Task: estimate the r2SCAN+U result for trigonal Ir$_2$WO$_6$ in P-31m.
Answer: average volume per atom 10.6 Å^3/atom

Q: What does PBEsol give for cubic BIT in I-43d?
A: The shear modulus G is 30 GPa and the elastic modulus is 74 GPa.

Task: estimate the r2SCAN result for orthorhombic Hf$_4$GaC$_2$ in Cmcm.
Answer: crystal density 12.21 g/cm^3, energy above the convex hull of competing phases 35 meV atom⁻¹, E$_{coh}$ 7.10 eV/atom and density of states at the Fermi energy 0.41 per eV per atom

Q: What does phonons alone in r2SCAN, at 300 K give for cubic Rh$_4$Be$_3$Al in Im-3m (spin-orbit: if heavy)?
A: The intrinsic (phonon-limited) resistivity ρ at 300 K is 4.14 micro-ohm cm and the electron mean free path λ at 300 K (r2SCAN, with any SOC correction) is 20.2 nm.

Task: estimate the r2SCAN result for brownmillerite Sr$_2$In$_2$O$_5$.
Answer: bulk modulus 110 GPa

Q: What does r2SCAN give for monoclinic ordered Ga$_{1.2}$Al$_{0.8}$O$_3$ in C2/m?
A: The shear modulus G is 90 GPa and the elastic modulus is 233 GPa.

Q: What does r2SCAN give for HgSbO3 in P41212?
A: The bulk modulus is 130 GPa.

Q: What does r2SCAN give for Co3Ru in P-6m2?
A: The shear modulus G is 115 GPa and the elastic modulus is 297 GPa.

Task: estimate the HSE06 result for monoclinic HgCd$_2$ZnSb$_4$ in Pc.
Answer: theoretical minimum vertical gap between the valence and conduction bands 0.49 eV, crystal density 7.20 g/cm^3 and energy above the convex hull of competing phases 30 meV atom⁻¹

Task: estimate the r2SCAN+rVV10 result for trigonal In$_2$Sn(11-21) in P-3m1 (remark: perhaps lowered by a distortion).
Answer: surface energy σ 0.48 J/m^2

Q: What does an independent-particle absorption spectrum (r2SCAN, shifted to HSE06's gap) give for trigonal Li$_6$Zn$_2$In$_4$Ga$_8$Se$_{12}$S$_5$ in P-3m1?
A: The theoretical blueshift of the optical absorption onset from the electronic band gap is 0.44 eV, the birefringence at a wavelength of 589 nm is 0.033 and the refractive index at a wavelength of 589 nm is 2.78.

Task: estimate the r2SCAN result for hexagonal MoAl$_2$(10-10) in P6$_2$22.
Answer: electron work function 4.01 eV

Q: What does Boltzmann equation in r2SCAN give for monoclinic Cs$_4$GaAlBi$_4$ in P2$_1$/m (temperature: 300)?
A: The average κ$_L$ (r2SCAN, 300 K) is 0.27 W m-1 K-1, the lattice thermal conductivity along the least conductive direction at 300 K (BTE, r2SCAN) is 0.21 W m-1 K-1, the r2SCAN Boltzmann-transport lattice thermal conductivity anisotropy (highest/lowest direction) at 300 K is 1.66, the r2SCAN Boltzmann-equation mean phonon linewidth relative to frequency at 300 K is 3.93 % and the relative coherence contribution to the lattice thermal conductivity at 300 K (BTE, r2SCAN) is 19.27 %.

Task: estimate the r2SCAN result for tetragonal K$_2$MgSb in P4/nmm.
Answer: spectral width of the transparent region above the lowest plasmon frequency 1.13 eV, width of the hyperbolic energy window 0.33 eV, CIE 1976 a,b chroma 13, lightness in CIE L*a*b* colour space 47, a* (redness/greenness) -1 and CIE 1976 colour parameter b* -13

Q: What does r2SCAN give for cubic platinum monocarbide in Fm-3m?
A: The rms electron velocity at the Fermi level is 8.13 10⁵ m/s, the plasma frequency for light polarized along a is 8.41 eV, the ω$_p$ (E ∥ b) is 8.41 eV and the plasma frequency ω$_p$ along c is 8.41 eV.

Q: What does Boltzmann equation in r2SCAN give for triclinic Sn$_2$As$_5$ in P-1?
A: The relative coherence contribution to the lattice thermal conductivity at 300 K (BTE, r2SCAN) is 4.14 % and the mean phonon Γ/ω (r2SCAN, 300 K) is 1.3 %.

Q: What does r2SCAN+U give for the (101) surface of K2MnV2O7 in P-421m?
A: The surface energy σ is 0.44 J/m^2.

Task: estimate the PBEsol result for hexagonal InSn$_4$(20-21) in P6/mmm.
Answer: surface energy σ 0.47 J/m^2

Q: What does HSE06 give for ZrTiRu2Ir2Al2 in P-4m2?
A: The net magnetic moment μ is 0.00 μB/atom.

Task: estimate the r2SCAN result for rhombohedral HfTi$_3$RhIr$_3$GeSb$_3$ in R3m.
Answer: average volume per atom 19.2 Å^3/atom

Q: What does r2SCAN+rVV10 give for trigonal AgScS$_2$ in P3m1?
A: The heat of formation is -1.43 eV/atom.

Task: estimate the GW (G₀W₀@r2SCAN) result for Ba3PdO4 in Pmmm (start: r²SCAN).
Answer: theoretical bandgap energy 1.81 eV

Experiment gives SnP2S6 (R3) a band gap of 2.3 eV (layered rhombohedral R3, single crystal, UV-Vis-NIR transmission).
Q: What does DD-r2SCANH with spin-orbit coupling give for rhombohedral SnP$_2$S$_6$ in R3?
A: The theoretical bandgap energy is 2.51 eV.

Q: What does r2SCAN give for orthorhombic HfTa$_2$C$_2$ in Immm?
A: The shear modulus G is 145 GPa and the elastic modulus is 359 GPa.

Task: estimate the HSE06 result for Li3Ba2NbN4 in C2/c.
Answer: heat of formation -0.86 eV/atom

Q: What does r2SCAN give for triclinic Li$_2$SrCaCu$_2$Si$_2$S$_8$ in P1?
A: The theoretical bandgap energy is 2.64 eV.

Task: estimate the r2SCAN result for triclinic Ti$_4$V$_3$SbO$_{18}$ in P1.
Answer: bulk modulus 147 GPa

Q: What does r2SCAN give for monoclinic Ba$_4$ZrAs$_4$ in P2$_1$/c?
A: The net magnetic moment μ is 0.00 μB/atom.

Task: estimate the r2SCAN+rVV10 result for Mg8Ru5Os3B32 in Pm.
Answer: crystal density 5.98 g/cm^3, energy above the convex hull of competing phases 49 meV atom⁻¹, E$_{coh}$ 5.93 eV/atom and density of states at the Fermi energy 0.28 per eV per atom

Q: What does r2SCANh give for tetragonal NiIn$_2$O$_4$ in P4$_1$22?
A: The average volume per atom is 12.3 Å^3/atom.

Q: What does r2SCAN+rVV10 give for cubic K$_2$Ge$_2$O$_3$ in I2$_1$3?
A: The average volume per atom is 17.9 Å^3/atom.

Q: What does r2SCAN give for cubic ScMn$_3$Co$_8$Si$_4$ in Pm-3m?
A: The heat of formation is -0.49 eV/atom.